First-principles data

crystal; space group; system; functional; remark; result; lab value
hexagonal RuGeSi; P-62m; -; GGA-PBEsol; -; "a-axis length 6.685 Å; lattice parameter c 3.351 Å; crystallographic density Dx 7.750 g/cm³; mean distance to the closest neighbouring atom 2.483 Å"; -
In4N3P; Cm; -; GGA-PBEsol; -; heat of formation 0.06 eV per atom; -
monoclinic InGaS₂; P2₁/m; -; r²SCAN; -; heat of formation -0.63 eV per atom; -
pyrite-type PdSe₂; -; at a pressure of 8 GPa; GGA-PBEsol; without LO-TO splitting; highest Γ-point phonon frequency 224 1/cm; PdSe2 (orthorhombic puckered pentagonal layered, Pbca) at ambient pressure: highest zone-centre phonon 271.5 cm⁻¹ (300 K, Raman)
tetragonal Ti₅Pt₃; P4/mmm; -; r²SCAN; -; heat of formation -0.77 eV per atom; -
orthorhombic BaZnO₂; Cmcm; at a pressure of 15 GPa; HSE; -; computed E_gap 4.28 eV; -
tetragonal V₂AgCu; P4mm; -; SOGGA11; without LO-TO splitting; highest Γ-point phonon frequency 246 1/cm; -
orthorhombic CsH₂I; Pmmn; -; DFT-LDA; -; heat of formation -0.99 eV per atom; -